DFT results

formula  symmetry  system  observed  theory  remark  result
CdInPS  Pmn21  -  -  r²SCAN  -  κ$_{lat}$ along the a axis at 300 K from the phonon Boltzmann equation in r2SCAN 17.49 W/(m K); κ$_{lat}$,b (300 K, BTE, r2SCAN) 12.86 W/(m K); lattice thermal conductivity along [001] at 300 K obtained by solving the BTE with r2SCAN force constants 14.65 W/(m K); Λ at κ$_{cum}$/κ$_L$ = 0.5 (r2SCAN phonon BTE, 300 K) 221.0 nm; isotopically pure average lattice thermal conductivity at 300 K (r2SCAN, BTE) 15.40 W/(m K); four-phonon scattering fraction for heat-carrying modes at 300 K from the Boltzmann transport equation with r2SCAN 23.7 %
Hg1 Mg1 S1 Se1  R3m  -  -  G0W0 with spin-orbit coupling  -  computed band gap 1.4 eV
Sc3Pd7Au2  Cmmm  -  -  r²SCAN+rVV10  -  density 11.14 g/cc; ΔE vs. competing phases -8 meV/atom; E$_{coh}$ 5.18 eV/atom; electronic density of states at the Fermi level N(E$_F$) 0.15 per eV per atom
scandium orthoniobate  I$\bar{4}$m2  gap: HSE06, wavelength: 193, thickness: 500  -  r²SCAN with independent particles and HSE06's gap, where absorption reaches 1 per μm  by direct transitions alone, 0.25 eV above the indirect gap  photon energy at which the absorption coefficient reaches 1 μm⁻¹ 3.80 eV
Tc1 V1  Pm$\bar{3}$m  wavelength: 633, thickness: 10  -  PBEsol, for the best-conducting or the mean polarisation  above a zero of ε1 at 0.53 eV that is too damped to count  lowest plasmon energy for the most conductive or the average polarisation 10.82 eV
O6 Ti1 V2  Pmn2$_1$  -  -  r²SCAN+U  -  E$_f$ -2.7 eV/atom
magnesium silver antimonide  F$\bar{4}$3m  -  MgAgSb (I-4c2): Young's modulus 55 GPa (polycrystal, nanostructure, indentation)  r²SCAN  -  shear modulus G 19 GPa; Young's modulus E 51 GPa
2H-copper(I) ferrite  -  -  -  r²SCAN+U with independent particles and r²SCAN+U's gap  -  ion-clamped dielectric constant within the independent-particle approximation (IPA) 7.99; absorption coefficient at 589 nm 11.65 per μm; maximum theoretical power conversion efficiency (PCE) of a solar absorber layer 30 nm thick 14.3 %
Ag1 In1 Se4 Zn2  Pmn2$_1$  -  -  r²SCAN  -  computed E$_g$^dir 1.01 eV
Zn7Al2(Br2)2(OH)14Cl2F4  P-1  -  -  an independent-particle absorption spectrum (r²SCAN+rVV10, shifted to HSE06's gap)  -  computed absorption onset offset E$_{onset}$ − E$_g$ 0.03 eV; optical birefringence at 589 nm 0.948
Ba2 Ce1 O6 Tc1  Fm$\bar{3}$m  -  -  PBEsol  -  density 6.81 g/cc; ΔE vs. competing phases 6 meV/atom
C3 F1  R$\bar{3}$m  temperature: 300  -  Boltzmann equation in r²SCAN+rVV10  -  isotropic average of the lattice thermal conductivity tensor at 300 K (Boltzmann transport, r2SCAN meta-GGA) 283.21 W/(m K); mean relative phonon linewidth at 300 K (dispersion-corrected r2SCAN) 0.1 %; coherence fraction κ$_C$/(κ$_P$ + κ$_C$) at 300 K from r2SCAN BTE calculations 0.03 %